Calculated properties

Compound	Space group	System	Theory	Remark	Result	observed
Cd3S2Se	Immm	at 1 GPa	DFT (r2SCAN)	-	minimum optical phonon frequency ω_min at the Γ point (imaginary modes negative) 63.94 cm⁻¹	-
Pd₄HfLu₃	Cm	+0.8% axial strain in the [001] direction	DFT (r2SCAN)	without LO-TO splitting	highest optical phonon frequency at Γ 161 cm⁻¹	-
ZnPt₂ScLa	I-4m2	+3% equibiaxial strain in (001)	WC	-	density of states N(E) averaged over approximately EF ± 0.2 eV 0.760 states/eV per atom	-
LuSbO2	C2/m	-	optB86b-vdW	-	density of states N(E) averaged over approximately EF ± 0.4 eV 0.187 states/eV per atom	-
Si₅C₂Ge₃	Cm	-	DFT (PBEsol)	-	minimum optical phonon frequency ω_min at the Γ point (imaginary modes negative) 83.27 cm⁻¹	-
GaScIn2N4	C2/m	-	PET-OMat-S+D3(BJ) (machine-learned potential)	-	formation energy -0.46 eV/atom	-
Sr₄GeSe₅	I4	in the Ca₄GeSe₅ lattice	HSEsol	-	computed VBM–CBM gap 2.21 eV	-
Al₄CuTi	I4/mmm	-	hybrid DFT (HSE06)	doubtful: it includes the strain energy of another functional's geometry	formation energy -0.02 eV/atom	-
TaNbSb2O10	Amm2	-	HISS	-	minimum optical phonon frequency ω_min at the Γ point (imaginary modes negative) 73.81 cm⁻¹	-
CsPbBr3	I4/mcm	+0.8% biaxial strain in the (110) plane	DFT (PBEsol)	without LO-TO splitting	highest optical phonon frequency at Γ 153 cm⁻¹	-
SnBi4S7	P-3m1	-2.4% uniaxial strain along [11-20]	DFT-LDA	-	elastic strain energy 3.524 meV per atom; uniaxial tensile stress (negative in compression) -1.948 GPa	-
Hg₃Mg₂Se₃Te₂	R3m	-3% equibiaxial strain in (0001)	PBEsol+D3(BJ)	-	mean atomic volume 28.7 Å³/atom	-
rutile-type WO₂	-	-	DFT (r2SCAN)	-	mean atomic volume 11.0 Å³/atom	WO2 (P21/c): volume = 11.09 Å³/atom (diffraction)
Sn₈CdZn₃	Pm-3m	-	DFT (PBEsol)	doubtful: differences from other cells or methods may come from unequal k-meshes, smearings or other settings	minimum optical phonon frequency ω_min at the Γ point (imaginary modes negative) 46.08 cm⁻¹	-
AlGeO₃	P-31m	-	DFT-LDA	doubtful: it includes the strain energy of another functional's geometry	formation energy -2.57 eV/atom	-
chalcopyrite MgSiAs₂	I-42d	-	PET-OMAD-S (machine-learned potential)	-	mean atomic volume 23.4 Å³/atom	-